Simulation summary

compound	space group	system	experiment	functional	result
Ca3Ti3Cu4	Pmmn	-	-	r²SCAN	mass density 4.12 g/cc; ΔE vs. competing phases 13 meV per atom; E$_{coh}$ 3.69 eV/atom; DOS at the Fermi level 0.53 per eV per atom
monoclinic NaCaGd$_2$Y$_3$O$_5$Br$_2$Cl$_4$	Cm	-	-	HSE06	theoretical direct gap E$_g$^dir 0.87 eV; mass density 4.23 g/cc; ΔE vs. competing phases 56 meV per atom
monoclinic HfMoO$_5$	P2$_1$/c	-	-	HSE06+D3	magnetic moment per atom 0.00 μB/atom
monoclinic ScMoO$_2$	C2/c	-	-	DFT (HSE06)	HSE06 starting-point band gap for G0W0 0.29 eV
monoclinic LuCoC	P2$_1$/c	-	-	PBEsol	bulk modulus B$_0$ 155 GPa
cubic MnCuGe	F$\bar{4}$3m	-	-	r²SCAN	volume per atom 16.3 Å³/atom
tetragonal Sn	P$\bar{4}$m2	-	Sn (I41/amd): volume 27.06 Å³/atom (298 K, diffraction)	r2SCAN+rVV10	volume per atom 33.1 Å³/atom
monoclinic PtSi$_2$P$_4$	P2/m	-	-	r2SCAN+rVV10	theoretical direct gap E$_g$^dir 1.29 eV
trigonal Hf$_2$SiN$_4$	P$\bar{3}$m1	-	-	r²SCAN	volume per atom 12.1 Å³/atom
trigonal FePdGa$_3$	P3m1	double counting: fixed, bands: pbesol, kelvin: 600	-	PBEsol+DMFT at 600 K with a fixed double counting, paramagnetic	gap in the paramagnetic DMFT spectral function 0.0 eV; DMFT mass enhancement 1/Z 2.45; DMFT Sommerfeld coefficient C$_{el}$/T per formula unit 31.1 mJ/(mol K²); maximum single-axis long-lived local moment of the paramagnetic phase from DMFT 1.24 Bohr magnetons; largest single-axis instantaneous local moment from dynamical mean-field theory 2.04 Bohr magnetons
trigonal Ti$_4$O$_3$N$_2$	P3	-	-	r²SCAN	largest site-resolved magnetic moment 0.63 Bohr magnetons; saturation magnetic polarisation J$_s$ 0.01 T; absolute value of the spin polarization at E$_F$ 35 %; min(E$_{non}$-FM) − E$_{FM}$ 14 meV per magnetic atom
rhombohedral Ti$_4$Si	R$\bar{3}$m	spin-paired calculation	-	r²SCAN	mass density 4.58 g/cc; E$_{coh}$ 4.87 eV/atom; DOS at the Fermi level 1.941 per eV per atom
orthorhombic FeNi$_2$Au	Cmcm	-	-	r²SCAN	absolute value of the spin polarization at E$_F$ 48 %
PuNi3-type ThFe$_3$	-	-	-	r2SCAN with spin-orbit coupling in second variation	orbital magnetic moment of the most magnetic atom (r2SCAN) 0.005 Bohr magnetons
monoclinic Bi$_4$Fe$_2$O$_9$	Pc	-	-	r2SCAN+U	magnetic moment per atom 0.00 μB/atom
rhombohedral BAsO$_3$Se	R3	-	-	r2SCAN+rVV10	magnetic moment per atom 0.00 μB/atom